Calculated properties

Compound & Space group & System & Functional & Remark & Result & measured \\
\hline
In$_{2}$Sn$_{2}$BiSb & No. 115 & - & r2SCAN meta-GGA & doubtful & density of states within about 0.4 eV of the Fermi energy 0.322 states/eV per atom & - \\
LiO & No. 62 & - & HSE06 hybrid DFT & - & V/N 8 Å3/atom & LiO (P63/mmc): volume 8.37 Å³/atom (diffraction) \\
Nb$_{5}$Mn & No. 123 & V$_{Nb}$[0] defect (next to 4 Mn and 10 Nb), 24-atom host supercell & r²SCAN+SOC & - & density of states within about 0.4 eV of the Fermi energy 1.060 states/eV per atom & - \\
WMo$_{8}$ & No. 139 & W$_{Mo}$[0] defect (next to 6 Mo and 2 W), 27-atom host supercell & r²SCAN+SOC & - & density of states within about 0.4 eV of the Fermi energy 0.569 states/eV per atom & - \\